Simulation summary

formula	space group	system	theory	remark	highest Γ-point phonon frequency [cm⁻¹]	observed
SnGeSi4	Imm2	at 2 GPa	r2SCAN	without LO-TO splitting	478	-
MgHg3STe3	Amm2	-	PBEsol	without LO-TO splitting	269	-
Ca3BaGe8	No. 155	under uniaxial strain of -1.5% in the [0001] direction	PET-MAD-S 1.6 (machine-learned potential)	without LO-TO splitting	241	-
Ga2MgSc3	No. 123	-	HSE06	without LO-TO splitting	270	-
3R-MoS2	No. 160	under uniaxial strain of +2% in the [1-100] direction	LDA	without LO-TO splitting	467	unstrained MoS2 (P63/mmc): highest zone-centre phonon = 470 cm⁻¹ (300 K, infrared reflectivity)
InZnSr4	No. 123	under uniaxial strain of +2.4% in the [001] direction	LDA	without LO-TO splitting	137	-
CaS3	No. 41	-	r2SCAN+D3(BJ)-ATM	without LO-TO splitting	497	-
XeF2	I4/mmm	at 6 GPa	r2SCAN+D3(BJ)	without LO-TO splitting	507	-
AuPtCa2P2	No. 187	ε_biax = +4.5% in the (001) plane, all other strains zero	r2SCAN	without LO-TO splitting	262	-
Ag2GeS2Te	Cmc21	+3% shear strain between [010] and [001]	PBEsol	without LO-TO splitting	384	-
Cd3Mg2Se5	No. 166	-	PET-OMAD-S (machine-learned potential)	without LO-TO splitting	277	-
Mg3CdTe4	No. 160	-	PBEsol	without LO-TO splitting	273	-
SnHgPb2Se4	No. 10	-	LDA	without LO-TO splitting	150	-
Ga3In3As4Sb2	No. 156	-	PBEsol	without LO-TO splitting	252	-
ZnHgPb4Te6	No. 156	-	PBEsol	without LO-TO splitting	163	-
LaAgCdSb2	P3m1	at 3 GPa	PET-OMat-S+D3(BJ) (machine-learned potential)	without LO-TO splitting	158	-
NaMnCl3	R-3	+3% biaxial strain in the (11-20) plane, other dimensions held	r2SCAN	without LO-TO splitting	228	-
Cu2O	No. 224	-	HSE06	without LO-TO splitting	627	highest zone-centre phonon = 79 meV (Γ4- (Γ15-) mode)
AcNaSbH	No. 187	under uniaxial strain of +2% in the [0001] direction	HSE06	without LO-TO splitting	806	-
HfLi2I6	No. 148	-	LDA	without LO-TO splitting	281	-
PtLaSbO6	No. 149	biaxially strained by -0.8% in the (0001) plane	r2SCAN	without LO-TO splitting	683	-
Ta2NbHfGe2	No. 63	at 10 gigapascals	PET-MAD-S 1.6 (machine-learned potential)	without LO-TO splitting	288	-
ZnPd2Ta	No. 123	-	HISS	without LO-TO splitting	206	-
La3Y2LuSb3P3	Cm	-	MACE-MPA-0 (machine-learned potential)	without LO-TO splitting	231	-
InLiCs2Cl6	No. 164	+1.5% uniaxial deformation along [1-100], cell otherwise fixed	r2SCAN	without LO-TO splitting	340	unstrained InLiCs2Cl6 (R-3m): highest zone-centre phonon = 321 cm⁻¹ (powder, Raman)
Y2AsO2	No. 139	-	WC	without LO-TO splitting	576	-
GaIr	No. 194	-	PBEsol	without LO-TO splitting	333	-
TaNi2As2	P-3m1	-	PBEsol	without LO-TO splitting	316	-
Mg2Ba2As2O	No. 139	-	MACE-MPA-0 (machine-learned potential)	without LO-TO splitting	291	-
RuLaBa2O6	No. 148	under uniaxial strain of +2% in the [0001] direction	HSE06	not the ground state; without LO-TO splitting	759	-
MoTa7	No. 65	biaxially strained by -2.4% in the (010) plane	PBEsol	without LO-TO splitting	213	-
Mg2Cd3S5	R3m	at 1 GPa	r2SCAN	without LO-TO splitting	400	-